mBEEF predicts that NaScS2 [R-3m] has a calculated Eg of 2.33 eV.
r2SCAN0 predicts that chalcopyrite copper gallium disulfide [I-42d] (ε_biax = -0.75% in the (001) plane) has a calculated Eg of 3.14 eV. Measurements on CuGaS2 (I-42d) find a band gap of 2.53 eV (with an exciton binding energy of 29 meV added, extrapolated to 0 K, by photoluminescence, on a single crystal).
HSEsol+SOC gives ZrGe2 (zirconium digermanide) [Fddd] (using the TaGe2 cell parameters) a calculated Eg of 0.00 eV. When unstrained ZrGe2 (oC12 (ZrSi2), Cmcm) is measured, the band gap is 0 eV (a metal, no gap).
r2SCANh+SOC predicts that ordered Sr0.25Ca0.75Te0.5S0.5 [Cmmm] (ε_biax = +1.5% in the (001) plane) has a calculated Eg of 2.64 eV.
DFT-PBEsol gives Sc2In2YN5 [R-3m] a calculated Eg of 0.64 eV.
HISS gives CaYZn4 [Immm] a calculated Eg of 0.00 eV.
DFT-HSE06 gives KErPo2 [P6_3/mmc] (remark: doubtful) a calculated Eg of 1.73 eV.
optB88-vdW gives Zr2SnS6 [C2/m] (using the Zr2TiS6 cell parameters) a calculated Eg of 0.68 eV.
DFT-r2SCAN gives C54 titanium digermanide (uniaxial strain ∥ [001]: -0.5%) a calculated Eg of 0.00 eV. Experimentally, unstrained TiGe2 (Fddd) has a band gap of 0 eV (metallic, no gap).
DFT-HSE06 gives AlTaO4 (aluminium tantalate) [I4_1md] a calculated Eg of 4.28 eV.
DFT-HSE06 gives ordered Cd0.5Zn0.5Se0.25Te0.75 [P3m1] a calculated Eg of 1.07 eV.
BLYP predicts that TiIrPt2 [P4/mmm] has a calculated Eg of 0.00 eV.
PBEsol+D3(BJ) predicts that Mg2AuAlTe4 [I-42m] has a calculated Eg of 1.31 eV.
DFT-HSE06 gives Hf3NbTa4Ge4 [Amm2] a calculated Eg of 0.00 eV.
vdW-DF2 predicts that RuRh3 [Cmmm] has a calculated Eg of 0.00 eV.
r2SCAN+rVV10 gives RuPd2NiGe2 [P-4m2] a calculated Eg of 0.00 eV.